With AK13, we obtain for ordered Ca2Zn0.5Cd0.5As2 [Cm, monoclinic] an orientationally averaged electronic relative permittivity εr,∞ of 8.203 and a long-wavelength index of refraction (isotropic average) of 2.864. With r2SCAN, we obtain for Ge3S2Se [C2/c, monoclinic] (remark: without LO-TO splitting) a highest phonon wavenumber at q = 0 (without LO–TO splitting) of 218 cm⁻¹. Calculations on laitakarite (Bi4Se3) [R-3m] with LDA yield a V/N of 29.0 Å³/atom. Experiment gives it a volume of 30.08 Å³/atom (diffraction). With PBEsol, we obtain for AgAu [Pmma, orthorhombic] a V/N of 16.8 Å³/atom. Calculations on Ba3P2O8 [R-3m] with PBEsol (remark: without LO-TO splitting) yield a highest phonon wavenumber at q = 0 (without LO–TO splitting) of 1021 cm⁻¹. When it is measured, the highest zone-centre phonon is 1043 cm⁻¹ (powder, Raman). With HSE06, we obtain for IrLaCa [P3m1, trigonal] (on the lattice of SrLaIr) a calculated bandgap energy of 0.00 eV. With HSE06, we obtain for CuCa2 [I4/mmm, tetragonal] a calculated bandgap energy of 0.00 eV. With SG4, we obtain for Al7CuCa2 [P4mm, tetragonal] a N(E) within ~0.2 eV of EF of 0.256 states/eV per atom.